Calculations on a Sn$_{4}$ZrO$_{10}$(112) slab (P$\bar{1}$, no. 2) with r2SCAN yield a surface formation energy of 1.21 J m-2.
With r2SCAN, we obtain for a MgBi$_{4}$Te$_{7}$(10$\bar{1}$3) slab (P$\bar{3}$m1, no. 164) a surface formation energy of 0.31 J m-2.
Calculations on Li3AlH6 (R-3) with r2SCAN+rVV10 yield an E$_{f}$ of -0.35 eV per atom. Experiment gives it a formation enthalpy of -311 kJ/mol (most negative of the experimental literature values in a review).
With r2SCAN, we obtain for an ordered ZnTe$_{0.5}$S$_{0.5}$(103) slab (I$\bar{4}$2d, no. 122) a surface formation energy of 0.51 J m-2.
Calculations on BiSb$_{3}$Te$_{6}$ (Pm, no. 6) with r2SCAN+rVV10 yield an incompressibility of 30 GPa. Experiment gives Bi0.5Sb1.5Te3 (alloy, R-3m) a bulk modulus of 43.7 GPa (initial sample before powdering, 4 mass% excess Te, ultrasonic).
With Boltzmann equation in PET-MAD, on a structure that the potential relaxed and DFT didn't, we obtain for WLa$_{6}$O$_{12}$ (R$\bar{3}$, no. 148) (temperature: 300) a relative coherence contribution to the lattice thermal conductivity at room temperature (BTE, machine-learned potential) of 17.00 %, a relative weight of the four-phonon channel in the scattering of phonons that carry heat, from MLIP-based Boltzmann transport at room temperature of 6.0 %, a phonon mean free path at which the normalized cumulative κ$_{L}$ reaches 0.5 (BTE with an MLFF, T = 300 K) of 23.0 nm, a 300 K lattice thermal conductivity (LTC) along a from the Peierls–Boltzmann equation using a machine-learned potential of 2.56 W m⁻¹ K⁻¹, a lattice contribution to the thermal conductivity along b at room temperature (Boltzmann transport, ML interatomic potential) of 2.56 W m⁻¹ K⁻¹ and a MLIP-based BTE lattice thermal conductivity along c at room temperature of 3.12 W m⁻¹ K⁻¹.
With HSE06, we obtain for Li$_{6}$Si$_{2}$O$_{7}$ (hexalithium disilicate) (P$\bar{4}$2$_{1}$m, no. 113) a computed bandgap of 6.71 eV.
With Boltzmann equation in r2SCAN, we obtain for tetragonal barium molybdate(VI) a ratio of coherence conductivity κ$_{c}$ to total lattice thermal conductivity κ$_{L}$ at room temperature (BTE with the r2SCAN functional) of 8.97 %, a r2SCAN anisotropy ratio (max/min) of the lattice thermal conductivity κ$_{L}$ at room temperature of 1.24, a minimum over directions of the r2SCAN lattice thermal conductivity (LTC) at room temperature of 2.22 W m⁻¹ K⁻¹, a mean fractional phonon linewidth ⟨Γ/ω⟩ at room temperature from r²SCAN of 2.4 % and an average lattice thermal conductivity at room temperature from the Boltzmann transport equation with r2SCAN of 2.57 W m⁻¹ K⁻¹.